| crystal | space group | case | experimental value | theory | cell volume per atom [A^3/atom] |
|---|---|---|---|---|---|
| CuNi intermetallic | P4/nmm | - | - | GGA-PBE | 11.4 |
| ilmenite-type lithium niobate | - | - | volume = 11.26 Å³/atom (diffraction) | vdW-DF-cx | 11.1 |
| Cd2In2O5 | P-3m1 | - | - | PBE+D3(BJ) | 13.4 |
| vanadium boride (V₃B₄) | Immm | -1% isotropic strain within the (010) plane | unstrained V3B4 (Immm): volume = 8.62 Å³/atom (295 K, diffraction) | GGA-PBEsol | 8.2 |
| ordered In₀.₂₅Ga₀.₇₅Se₀.₂₅S₀.₇₅ | P3m1 | uniaxially strained by -1% along [0001] | - | PBEsol+D3(BJ) | 21.8 |
| lutetium tantalate | P4̄m2 | - | LuTaO4 (P2/c): volume = 11.92 Å³/atom (diffraction) | GGA-PBE | 11.4 |
| AuAg | P-6m2 | - | - | GGA-PBE | 18.0 |
| IrIn₆Si₂O₈ | Fm3̄m | -2.4% isotropic strain within the (001) plane | - | SevenNet-0 (machine-learned potential) | 15.4 |